Simulation summary

We ran r²SCAN+D4 on rutile FeF2 and found that its theoretical Eg (direct) is 1.28 eV.
We ran vdW-DF3-opt2 on karelianite (V2O3) and found that its theoretical electronic band gap is 0.00 eV. Experimentally, V2O3 (C2/c) has a band gap of 0.6 eV (at an unstated temperature).
When BaSrTi2O6 in No. 225 is calculated with LDA, the formation energy from the elements is -3.52 eV per atom.
We ran MS2 on Bi2I4O13 in No. 19 and found that its formation energy from the elements is -0.64 eV per atom.
We ran LAK on hexagonal La2O3 and found that its cell parameter a is 3.959 Å and its unit-cell edge length c is 6.257 Å. In the lab, it shows a = 3.93, c = 6.139 Å (powder X-ray diffraction).
We ran PBE0 on CrCl2 in No. 58 and found that its spin contribution to the Cr magnetic moment is 3.44 μ_B. Measurements on it find an ordered moment of 3.86 μB (distorted rutile, for Cr).
When filled skutterudite LaFe4Sb12 is calculated with r²SCAN+D3, the compressional wave velocity vp is 4.68 km/s, the transverse speed of sound is 2.90 km/s and the Debye temperature θD is 337 K. In experiments on it, the longitudinal speed of sound is 4.6 km/s (skutterudite, 298 K, 99% dense), the transverse speed of sound is 2.71 km/s (skutterudite, 298 K, 99% dense) and the Debye temperature is 331 K (filled skutterudite, 298 K, diffraction, framework atoms (Fe, Sb) only, Debye model applied to room-temperature Uiso, atomic displacement parameters).
We ran PBE on B2 NiAl and found that its effective isotropic shear modulus μ is 72.4 GPa, its E_iso is 189 GPa, its orientation-averaged Poisson's ratio is 0.304, its elastic constant C11 is 208 GPa, its elastic constant C12 is 137 GPa and its elastic constant C13 is 137 GPa. In the lab, it shows a shear modulus of 71.5 GPa (B2, 298 K), a Young's modulus of 188 GPa, a Poisson's ratio of 0.31 (single crystal, aggregate average of measured single-crystal constants), a C11 of 212 GPa and a C12 of 143 GPa (B2, single crystal, 298 K).
When anti-CdCl2-type Y2C is calculated with PBE0, the cell volume per atom is 23.0 Å³/atom. In experiments on it, the volume is 22.71 Å³/atom (diffraction).
We ran r2SCAN on bcc Fe in Im-3m and found that its magnetic moment per atom is 2.65 Bohr magnetons per atom. In experiments on it, the saturation moment per atom is 2.22 μB (from saturation magnetisation).
We ran r²SCAN+D3 on Sr2Co2O5 in Ima2 and found that its spin contribution to the Co magnetic moment is 2.70 μ_B and its spin contribution to the O magnetic moment is 0.30 μ_B. When it is measured, the ordered moment is 3.12 μB (for Co, give or take 0.13, the larger of two, on the octahedral site, at 10 K, by neutron diffraction, on a powder).
When brown phase BaNd2CuO5 is calculated with BLYP, the cell parameter a is 6.853 Å and the unit-cell edge length c is 5.952 Å. As measured, it has a = 6.703, c = 5.819 Å (diffraction).